DFT results

At the PET-OMAD-S (machine-learned potential) level, Cd$_{2}$STe (Pmn2$_{1}$, orthorhombic) (at 0.5 GPa) shows a volume of 29 Å³/atom.
According to OFR2, yuanjiangite (AuSn) has a volume of 23 Å³/atom. Experiment gives AuSn (P63/mmc) a volume of 22.35 Å³/atom (diffraction).
At the r2SCAN+SOC level, intermetallic YNiAuZn (R3m, rhombohedral) shows a volume of 18 Å³/atom.
According to HSE06, intermetallic Ca$_{2}$NiAuIn$_{4}$ (Amm2, orthorhombic) has a volume of 23 Å³/atom.
At the MACE-MPA-0 (machine-learned potential) level, intermetallic Hf$_{4}$RhZn (P4/mmm, tetragonal) (+1% biaxial strain in the (001) plane) shows a volume of 19 Å³/atom.
According to r²SCAN, intermetallic BaIn$_{2}$Ga$_{2}$ (I4/mmm, tetragonal) has a volume of 26 Å³/atom.
According to optB86b-vdW, intermetallic MgScRh (P$\bar{6}$2m, hexagonal) has a volume of 18 Å³/atom.
According to rigid-ion Morse (force field), the strontium titanium oxide Sr$_{4}$Ti$_{3}$O$_{10}$ (I4/mmm, tetragonal) (-0.5% biaxial strain in the (001) plane) has a volume of 13 Å³/atom.